Task: estimate the rVV10 result for Fe2P-type Pt2Ge (P-62m).
Answer: lattice constant a 6.907 Å and lattice constant c 3.578 Å
In experiments on Pt2Ge (P-62m), a = 6.67, c = 3.52 Å (C22).

Q: What does revPBE give for Ba2V2Te2O11 (P21/m)?
A: The lattice constant a is 7.829 Å, the cell parameter along the b axis is 7.883 Å, the lattice constant c is 9.955 Å and the unit cell parameter beta is 94.32 °.

Q: What does LC-ωPBE give for Pb2NbO2(SeO3)2Cl (P21) (geometry: r2SCAN)?
A: The theoretical electronic band gap is 8.8 eV.
In experiments on Pb2NbO2(SeO3)2Cl (monoclinic), the band gap is 3.67 eV.

Q: What does vdW-DF-cx give for K4Nb2S11 (Pca21)?
A: The formation energy from the elements is -1.0 eV/atom.

Task: estimate the optB86b-vdW result for tetragonal CsAuCl3 perovskite (I4/mmm).
Answer: theoretical Eg^dir 0.51 eV

Task: estimate the revPBE+D3 result for demicheleite-(Cl) (bismuth thiochloride).
Answer: volume per atom 25 Å^3/atom
When it is measured, the volume is 25.33 Å³/atom (diffraction).

Q: What does revTPSS give for rock-salt baria (Fm-3m)?
A: The theoretical Eg^dir is 2.00 eV.
In experiments on BaO (Fm-3m), the smallest direct gap is 3.98 eV (NaCl type, single crystal, 2 K, direct gap at X point).

Task: estimate the B3LYP result for Ag2In2GeSe6 (Cc).
Answer: volume per atom 29 Å^3/atom
In the lab, it shows a volume of 25.76 Å³/atom (diffraction).